Calculated properties

PuGe2 [C2/c], +1.5% uniaxial strain along [001] by MACE-MPA-0 (machine-learned potential) -> average volume per atom 21.8 Å^3/atom; vs experimental value: unstrained PuGe2 (I41/amd): volume = 19.36 Å³/atom (diffraction)
C10H15N3O8 [P1] by r2SCAN+D3(BJ) -> average volume per atom 8.4 Å^3/atom; vs experimental value: volume = 8.78 Å³/atom (291 K, diffraction)
C2H6Br5SeTa [Cmc2_1], at 1 GPa by r2SCAN+D3(BJ) -> maximum first-shell bond length around carbon 1.087 Å, ΔV/V -7.212 %
Sc2S2Se [R-3m] by r2SCAN+D3(BJ) -> B0 41 GPa
Ca2CeIr [Cmcm] by DFT-PBEsol -> net spin moment 0.23 Bohr magnetons per atom
NaK3ZrSe2S2 [Cmm2] by DFT-r2SCAN -> formation energy -1.40 eV per atom
Mo2Mn [I4/mmm] by DFT-r2SCAN (remark: not the ground state) -> average volume per atom 14.9 Å^3/atom
Ti5TaSb2 [P-4m2] by DFT-HSE06 (remark: doubtful: it includes the strain energy of another functional's geometry) -> formation energy -0.37 eV per atom